First-principles data

| formula | symmetry | case | theory | remark | result | observed |
|---|---|---|---|---|---|---|
| LiZnPS₄ | I-4 | - | DFT-HSE06 | - | calculated band gap Eg 3.90 eV | band gap 3.38 eV (powder, optical gap) |
| ScAu | P4/nmm | - | MACE-MPA-0 (machine-learned potential) | - | max. Γ phonon freq. (computed cell) 180.2 1/cm | - |
| Fr₃CsPt₂H₄ | Amm2 | -1.5% biaxial strain in the (100) plane | DFT-HSE06 | - | maximum first-shell bond length around francium 3.724 Å | - |
| Ag₂PdPt₅ | Amm2 | - | r2SCAN-L | - | mean atomic volume 16.1 Å³ per atom | - |
| HgPbZn₃S₃Te₂ | Cm | - | vdW-DF-cx | doubtful: it includes the strain energy of another functional's geometry | ΔHf -0.42 eV atom⁻¹ | - |
| wolframite-type ScTaO4 | P2/c | - | DFT-r2SCAN | - | ΔHf -3.51 eV atom⁻¹ | - |
| BaPt₂ | Fd-3m | - | DFT-PBEsol | - | calculated band gap Eg 0.00 eV | - |
| Rh3CuNi4 | P4/mmm | - | rev-vdW-DF2 | - | net magnetization 0.05 μB/atom | - |
| ordered Ga₀.₆In₀.₄As₀.₈Sb₀.₂ | Imm2 | - | PET-OMat-S (machine-learned potential) | - | mean atomic volume 27.3 Å³ per atom | - |
| NiCu₂ | P-3m1 | +2.25% uniaxial strain along [11-20] | DFT-HSE06 | - | calculated band gap Eg 0.00 eV | - |
| Mn₂FeGa | F-43m | -2% biaxial strain in the (001) plane | PET-OMat-S (machine-learned potential) | - | frequency of the lowest Γ-point optical mode (negative values denote imaginary frequencies) 188.7 1/cm | - |
| Sr₄ZnO₅ | I4/mmm | - | DFT-r2SCAN | - | ΔHf -2.58 eV atom⁻¹ | - |
| ZrCrAu₈ | P4/m | - | PET-OMat-S (machine-learned potential) | without LO-TO splitting | ω_max(Γ) 173 1/cm | - |
| Pd₃Cu | Pmmm | - | DFT-HSE06 | without LO-TO splitting | ω_max(Γ) 217 1/cm | - |
| CsAlH₄ | F-43m | - | DFT-PBEsol | - | Voigt-Reuss-Hill Poisson ratio ν_VRH 0.235; longitudinal acoustic velocity (polycrystalline average) 2.666 km/s; transverse sound velocity vt of the polycrystalline aggregate 1.570 km/s; Debye temperature from elastic wave velocities 191.5 K | - |
| rock-salt CaO | Fm-3m | - | DFT-r2SCAN | - | Voigt-Reuss-Hill Poisson ratio ν_VRH 0.216; longitudinal acoustic velocity (polycrystalline average) 8.226 km/s; transverse sound velocity vt of the polycrystalline aggregate 4.952 km/s; Debye temperature from elastic wave velocities 678.0 K | Poisson's ratio 0.21 (isotropic average of measured elastic constants), longitudinal speed of sound 7.933 km/s (rock salt, 273 K, Hill average of single-crystal constants, ultrasonic pulse), transverse speed of sound 4.92 km/s (298 K), Debye temperature 673 K (rock salt, 298 K, from elastic constants, Hill average, pulse ultrasonics) |